First-principles data

Compound	Space group	System	Theory	Remark	Result	measured
PbAs₂S₄	#62	-0.75% equibiaxial strain in (010)	PBEsol0	-	calculated band gap 1.96 eV	-
CrNiAs	P-62m	-	DFT (LDA)	doubtful	density of states within about 0.2 eV of the Fermi energy 0.498 states/eV per atom; spin polarization around the Fermi energy 46.64 %	-
TiHfSi₂	#65	-	RPBE	-	density of states within about 0.2 eV of the Fermi energy 0.475 states/eV per atom	-
Fe₇Mn	#10	+3% equibiaxial strain in (001)	DFT (LDA)	-	magnetization M 2.02 Bohr magnetons per atom	-
Hg₃Sb₂	#224	keeping the Cd₃Sb₂ lattice	DFT-r2SCAN	-	average nearest-neighbor distance ⟨d_NN⟩ 2.929 Å; avg. NN distance at the Hg site (4 neighbors) 2.929 Å	-
TiHfSrBaO₆	#47	-1% equibiaxial strain in (100)	DFT-PBEsol	doubtful	hole effective mass m_h* harmonically averaged over directions 1.263 m_e	-
CsRbGe2Br6	Pm	-	DFT (LDA)	-	electron band mass 0.53 m_e	-
SnTiSr₂O₆	#225	-	DFT-r2SCAN	-	average volume per atom 12.7 Å^3/atom	-
MoSSe	#187	-	SCAN	-	calculated band gap 0.69 eV	MoSSe (P3m1): optical gap = 1.68 eV (film, 1 layer, photoluminescence)
Zn₃CdTe₄	#156	+2.4% equibiaxial strain in (0001)	PBE0@PBE	-	calculated band gap 2.45 eV	-
GaCa₂Si	#38	-	DFT-PBEsol	-	average volume per atom 24.3 Å^3/atom	-
1T-PtSe2	P-3m1	-	vdW-DF-cx	-	density of states within about 0.2 eV of the Fermi energy 0.231 states/eV per atom	-